Calculated properties

In experiments on unstrained Ta2O5 (Pmmm), the volume is 12.73 Å³/atom (diffraction). According to PBEsol, B-Ta2O5 (+2.4% equibiaxial strain in (001)) has a mean atomic volume of 12.4 A^3/atom.
Measurements on unstrained PtS2 (P-3m1) find a volume of 18.26 Å³/atom (diffraction). At the MACE-MPA-0+D3(BJ) (machine-learned potential) level, PtS2 (space group P-3m1) (+1% uniaxial strain along [1-100]) (remark: doubtful: it relaxed to a cell whose proportions differ from the given one's by over 8%) shows a mean atomic volume of 18.3 A^3/atom.
Experiment gives unstrained Te (P3221) a volume of 33.77 Å³/atom (diffraction). At the rSCAN level, Te (space group Pm-3m) (+1% equibiaxial strain in (001)) shows a mean atomic volume of 32.8 A^3/atom.
According to MACE-MPA-0 (machine-learned potential), ordered Si0.5Ge0.3Sn0.2 (space group R3m) (+0.75% equibiaxial strain in (0001)) has a mean atomic volume of 24.1 A^3/atom.
According to PBEsol, PtNiSi4 (space group R-3m) has a mean atomic volume of 14.6 A^3/atom.
According to r2SCAN, HfTaSi2 (space group R-3m) has a mean atomic volume of 17.9 A^3/atom.
At the SevenNet-l3i5 (machine-learned potential) level, Sr2MnN2F2 (space group I4/mmm) (at 10 GPa) shows a mean atomic volume of 13.4 A^3/atom.
In the lab, Bi2O3 (P-421c) shows a volume of 16.88 Å³/atom (diffraction). At the LDA level, Bi2O3 (space group Fd-3m) shows a mean atomic volume of 16.6 A^3/atom.
At the PBE level, ordered Ga0.5Al0.5P (space group P3m1) (at 0.5 GPa) shows a mean atomic volume of 21.0 A^3/atom.
At the r2SCAN level, TiVSi4 (space group P2/c) shows a mean atomic volume of 13.2 A^3/atom.
In experiments on InSb (F-43m), the volume is 33.98 Å³/atom (diffraction). At the MACE-MPA-0 (machine-learned potential) level, InSb (space group Pmmn) shows a mean atomic volume of 28.3 A^3/atom.
Experiment gives InS (Pnnm) a volume of 23.29 Å³/atom (diffraction). At the r2SCAN level, InS (space group I4/mcm) shows a mean atomic volume of 25.6 A^3/atom.
According to PBEsol, BaCaTi2O6 (space group I-42m) has a mean atomic volume of 12.0 A^3/atom.
According to LDA, MgCoNi2C (space group P4/mmm) has a mean atomic volume of 10.3 A^3/atom.
According to PBE+D4, ordered Ga0.4Al0.6P (space group I-4m2) has a mean atomic volume of 20.2 A^3/atom.
Measurements on Rb2TiCl6 (Fm-3m) find a volume of 27.13 Å³/atom (diffraction). At the PBE level, K2PtCl6-type Rb2TiCl6 shows a mean atomic volume of 29.1 A^3/atom.
According to PBEsol, Fe2PtNi5 (space group P4/mmm) (uniaxial strain ε = +0.5% along [001]) has a mean atomic volume of 11.3 A^3/atom.
According to vdW-DF-cx, antifluorite Mg2Ge has a mean atomic volume of 22.1 A^3/atom.
At the PBE level, Co2TiRuSi8 (space group Pmm2) shows a mean atomic volume of 14.3 A^3/atom.
As measured, BaCu2S2 (Pnma) has a volume of 19.67 Å³/atom (diffraction). According to r2SCAN, beta-BaCu2S2 has a mean atomic volume of 19.1 A^3/atom.
At the PBEsol level, Hf2ZrTiO8 (space group Pm) (-2.4% biaxial strain in the (001) plane) shows a mean atomic volume of 10.7 A^3/atom.
Experimentally, Ir (Fm-3m) has a volume of 14.15 Å³/atom (diffraction). At the PBEsol level, fcc Ir shows a mean atomic volume of 14.0 A^3/atom.
At the LDA+U level, ordered Cd0.5Zn0.5Se0.5S0.5 (space group Pmm2) (-2% equibiaxial strain in (001)) shows a mean atomic volume of 22.4 A^3/atom.
At the LDA level, Sc4CuAgAl2 (space group P4/mmm) (+2% equibiaxial strain in (001)) shows a mean atomic volume of 18.3 A^3/atom.
According to RPBE+D3, ordered GaSb0.25As0.75 (space group P-43m) has a mean atomic volume of 25.1 A^3/atom.
According to PBEsol, ordered Ge0.125Sn0.875 (space group P-43m) (uniaxial strain ε = -1.6% along [110]) has a mean atomic volume of 32.8 A^3/atom.
Measurements on TiO2 (P42/mnm) find a volume of 10.41 Å³/atom (diffraction). At the MACE-MPA-0 (machine-learned potential) level, TiO2-II (space group Pbcn) shows a mean atomic volume of 10.6 A^3/atom.
According to CHGNet 0.3.0 (machine-learned potential), ordered PdSi0.25Ge0.75 (space group P21/m) (at 3 GPa) (remark: doubtful: it relaxed to a cell whose proportions differ from the given one's by over 8%) has a mean atomic volume of 15.7 A^3/atom.
According to PET-MAD-S 1.6 (machine-learned potential), MoSiC2 (space group P63mc) has a mean atomic volume of 11.5 A^3/atom.
According to r2SCAN, W3Pt (space group Pm-3m) has a mean atomic volume of 15.5 A^3/atom.
At the MACE-MPA-0 (machine-learned potential) level, ordered PdNiGe0.5Si1.5 (space group Pm) shows a mean atomic volume of 13.8 A^3/atom.
At the PET-OMAD-S (machine-learned potential) level, δ-Ni2Al3 (space group P-3m1) shows a mean atomic volume of 13.5 A^3/atom.